Calculated properties

Within DFT (r2SCAN), P on the Te site (site 3 of 4) in Cd5 S2 Te4 Zn1 (space group P1, no. 1) (site fraction 1/8) is found to have a lattice constant a of 4.335 Å, a lattice constant b of 7.628 Å, a lattice constant c of 11.63 Å, a mean distance from the doped site to its 4 nearest neighbours of 2.472 Å and a change in volume per atom of -3.008 %.
Al on the Hg site in ordered Hg0.25Zn0.75O (space group Pmn2_1, no. 31) (site fraction 1/4) was studied in DFT (r2SCAN), where its lattice constant a equals 6.600 Å, its lattice constant b equals 5.719 Å, its lattice constant c equals 5.369 Å, its mean distance from the doped site to its 4 nearest neighbours equals 1.809 Å and its change in volume per atom equals -2.921 %.
Within DFT (r2SCAN), ordered Ga0.75Al0.25P (space group P-1, no. 2) is found to have a lattice constant a of 3.848 Å, a lattice constant b of 6.662 Å and a lattice constant c of 13.01 Å.
Ga on the Sn site in Ca2SnO4 (dicalcium stannate) (space group Pbam, no. 55) (site fraction 1/8) was studied in DFT (r2SCAN), where its lattice constant a equals 5.750 Å, its lattice constant b equals 9.644 Å, its lattice constant c equals 3.262 Å, its mean distance from the doped site to its 6 nearest neighbours equals 2.061 Å and its change in volume per atom equals -0.762 %.
Pd on the Pt site (site 1 of 2) in Au3 Pt4 (space group R-3m, no. 166) (6.25% Pd doping) was studied in DFT (r2SCAN), where its lattice constant a equals 2.824 Å, its lattice constant c equals 49.24 Å, its mean distance from the doped site to its 12 nearest neighbours equals 2.825 Å and its change in volume per atom equals -0.118 %.
Within DFT (PBEsol), SnGeSi3 (space group C2/m) is found to have a lattice constant a of 6.979 Å, a lattice constant b of 4.030 Å and a lattice constant c of 16.67 Å.
Hf on the Nb site (next to 8 Nb) in Nb3 Ru1 (space group Fm-3m, no. 225) (site fraction 1/24) was studied in DFT (r2SCAN), where its lattice constant a equals 6.441 Å, its mean distance from the doped site to its 8 nearest neighbours equals 2.833 Å and its change in volume per atom equals 0.483 %.
hP16-tungsten triboride was studied in DFT (r2SCAN), where its lattice constant a equals 5.181 Å and its lattice constant c equals 6.297 Å. As measured, WB3 (P63/mmc) has a = 5.199, c = 6.347 Å (hexagonal, 300 K, powder X-ray diffraction).
Fe13 Ge3 (space group Pm-3m, no. 221) was studied in DFT (r2SCAN), where its lattice constant a equals 5.766 Å. As measured, it has a = 5.763 Å.
Mg on the Ga site in chromium gallium carbide MAX phase (site fraction 1/8) was studied in DFT (PBEsol), where its lattice constant a equals 2.831 Å, its lattice constant c equals 12.49 Å, its mean distance from the doped site to its 12 nearest neighbours equals 2.769 Å and its change in volume per atom equals 0.847 %.
Within DFT (PBEsol), Al on the Ni site in Mn2 Ni1 Te4 (space group I4_1/amd, no. 141) (site fraction 1/4) is found to have a lattice constant a of 7.723 Å, a lattice constant c of 10.92 Å, a mean distance from the doped site to its 4 nearest neighbours of 2.595 Å and a change in volume per atom of 5.301 %.
Hg2Zn3S4Se (space group Cm) was studied in hybrid DFT (HSE06), where its lattice constant a equals 13.28 Å, its lattice constant b equals 3.996 Å, its lattice constant c equals 9.848 Å, its density equals 5.864 g/cm³, its mean distance to the nearest neighbour equals 2.398 Å and its β of the conventional cell equals 119.3 °.
Gd on the Ta site in 2H-tantalum disulphide (space group P6_3/mmc, no. 194) (12.5% Gd doping) was studied in rVV10, where its lattice constant a equals 3.429 Å, its lattice constant c equals 12.12 Å, its mean distance from the doped site to its 6 nearest neighbours equals 2.674 Å and its change in volume per atom equals 3.807 %.
Within DFT (r2SCAN), F6 Ga1 Rb3 (space group P-1, no. 2) is found to have a lattice constant a of 6.235 Å, a lattice constant b of 6.243 Å and a lattice constant c of 6.412 Å.
Ca6 O8 Sn1 (space group Fm-3m, no. 225) was studied in DFT (r2SCAN), where its lattice constant a equals 9.549 Å.
Hf2 N2 Se1 (space group Immm, no. 71) was studied in hybrid DFT (HSE06), where its lattice constant a equals 3.576 Å, its lattice constant b equals 4.113 Å, its lattice constant c equals 11.91 Å, its density equals 8.799 g/cm³, its mean distance to the nearest neighbour equals 2.254 Å and its shortest distance between two atoms equals 2.125 Å.